Computed values

Mo1 S4 Sn1 (P-6m2), lattice fixed to that of TiMoS4 by PBE+D3(BJ) → electronic DOS in a window of about ±0.2 eV centered on the Fermi energy 0.156 states/eV per atom
TiTa2NbC4 (P2/m), +0.8% uniaxial strain along [010] by MACE-MPA-0 (machine-learned potential) → strain energy Es 1.064 meV atom⁻¹, axial stress under uniaxial loading (tensile positive) 3.869 GPa
Re1 S1 Se1 (P-3m1) by vdW-DF-cx → volume per atom 18.4 Å^3/atom
4H-SiC, biaxial ε∥ = -3%, (0001) plane by PBEsol (remark: without LO-TO splitting) → top zone-centre optical mode 940 cm⁻¹; vs experiment: unstrained SiC (3C (zinc blende), F-43m): highest zone-centre phonon 797.5 cm⁻¹ (292 K, FTIR reflectance)